Calculated properties

[HISS] Sc2AuIn (space group P4/mmm): cell volume per atom = 21 Å3/atom
[PBEsol] rhombohedral BaZnInSn (space group R3m): resistivity ρ at 300 K = 61 μΩ·cm
[SOGGA] MnPd2In (space group Fm-3m): lowest zone-center optical phonon frequency (negative if imaginary) = 124.5 cm⁻¹
[HISS] rhombohedral MgLa2SnO6 (space group R-3), +0.8% axial strain in the [0001] direction: calculated lowest direct bandgap = 7.323 eV, strain energy per atom = 0.602 meV/atom, uniaxial normal stress (compression negative) = 1.863 GPa
[r2SCAN] orthorhombic ordered AlTa0.5Nb0.5Se4 (space group Immm): electronic density of states near the Fermi level (within about 0.4 eV) = 0.204 states/eV per atom
[PBEsol] hexagonal HfTiSi (space group P-62m): C33 = 208.8 GPa, C44 = 116.9 GPa, Poisson's ratio (Hill) = 0.244, longitudinal sound speed in the polycrystalline material = 5.760 km/s, shear sound speed (polycrystalline) = 3.352 km/s, Debye temperature derived from elastic moduli = 432.6 K
[HSE06] monoclinic Tl2PbI4 (space group C2/m): mean distance between the thallium site and the 12 closest atoms = 4.065 angstrom
[r2SCAN] HfAuZn2 (space group F-43m): total EPC strength λ = 0.682, electron mean free path (EMFP) at 300 K = 4.436 nm
[PBEsol] monoclinic ordered Rb0.5Na0.5InBr2 (space group P2/m): bulk modulus B_0 = 19 GPa
[BEEF-vdW] MgAl2Te4 (space group R-3m): bulk modulus B_0 = 18 GPa
[Stillinger-Weber (force field)] rhombohedral ordered CdS0.25Se0.25Te0.5 (space group R3m), -1% biaxial strain parallel to (0001): lowest zone-center optical phonon frequency (negative if imaginary) = 41.67 cm⁻¹
[PET-OMAD-S (machine-learned potential)] defect chalcopyrite HgAl2Se4 (space group I-4): cell volume per atom = 25 Å3/atom [lab value: volume = 24.99 Å³/atom (diffraction)]
[rVV10] cubic neon (Ne) (space group Pm-3n): calculated lowest direct bandgap = 11.52 eV [lab value: Ne (Fm-3m): band gap = 21.7 eV (exciton series limit in absorption and reflection)]
[HSE06] HgPb2Cl4 (space group C2/m): calculated electronic band gap = 2.7 eV
[GFN1-xTB (tight binding)] CaF2-type cobalt disilicide, [110], [001] shear strain component = +6.75%: lowest zone-center optical phonon frequency (negative if imaginary) = 298.8 cm⁻¹
[MACE-MPA-0 (machine-learned potential)] monoclinic ordered Mg0.5Cd0.25Zn0.25O (space group Cm): ΔH_f = -2.0 eV per atom
[SOGGA] rhombohedral potassium lanthanum sulfide (KLaS2) (space group R-3m), +1.5% axial strain in the [1-100] direction: cell volume per atom = 28 Å3/atom [lab value: unstrained KLaS2 (R-3m): volume = 28.79 Å³/atom (300 K, diffraction)]
[PBEsol on HSE06 bands with spin–orbit coupling] cubic Sr2Sn (space group Fm-3m), external pressure of 2 GPa: isotropically averaged electron mobility μ_e at 300 K = 74.31 cm² V⁻¹ s⁻¹, isotropically averaged hole mobility (T = 300 K) = 24.69 cm² V⁻¹ s⁻¹
[AM05] trigonal BaLaNi2Bi2 (space group P-3m1): ΔH_f = -0.4 eV per atom
[revPBE0] CsCN (space group Pmmn): cell volume per atom = 34 Å3/atom
[rSCAN] orthorhombic Rb4I3BrF4 (space group Amm2) (remark: doubtful: it includes the strain energy of another functional's geometry): alloy formation enthalpy from the I4/mmm parent compounds RbBrF and RbIF = -4.949 meV/atom
[r2SCAN] tetragonal Co2Ni4In2BC (space group I4/mmm), lattice parameters set to Ir2Ni4In2BC values (remark: without LO-TO splitting): highest Γ-point phonon frequency = 626 cm⁻¹
[r2SCAN] monoclinic AgAl6 (space group C2/m): electronic density of states near the Fermi level (within about 0.2 eV) = 0.366 states/eV per atom
[r2SCAN] 2H-aluminum nitride, [1-100], [11-20] shear strain component = +4.5%: calculated electronic band gap = 4.9 eV [lab value: unstrained AlN (2H, P63mc): band gap = 6.2 eV (direct)]
[HSE06] rhombohedral Hf2AuC (space group R3m), lattice parameters set to Nb2AuC values: calculated electronic band gap = 0.0 eV
[PET-MAD-S 1.6 (machine-learned potential)] tetragonal Ba2LaAgF8 (space group I4/mmm): lowest zone-center optical phonon frequency (negative if imaginary) = 47.25 cm⁻¹
[PBEsol] tetragonal Ti2PtIrCu2Al2 (space group P-4m2): Hill shear modulus = 47.35 GPa, polycrystalline Young's modulus (Hill) = 131.0 GPa, C11 = 293.2 GPa, C12 = 92.48 GPa, C13 = 176.6 GPa, C33 = 209.3 GPa
[PBEsol] MgAgZn2Se4 (space group I-42m): lowest zone-center optical phonon frequency (negative if imaginary) = 51.40 cm⁻¹
[HSE06] monoclinic GaAlInB2N5 (space group Cm): calculated lowest direct bandgap = 3.257 eV
[r2SCAN] monoclinic CdZn2STeSe (space group C2): crystal density = 5.252 g/cm^3, average nearest-neighbor distance = 2.480 angstrom, unit-cell edge length a = 5.863 angstrom, b-axis lattice constant = 17.72 angstrom, cell length c = 5.866 angstrom, lattice parameter β (conventional cell) = 90.66 °
[r²SCAN+D3(BJ)] orthorhombic Na2LiBrI2 (space group Cmcm): conduction-band effective mass = 0.31 m₀
[r2SCAN] Mg2BeZn3Te6 (space group P3m1): hole effective mass (harmonic mean over directions) = 0.350 m₀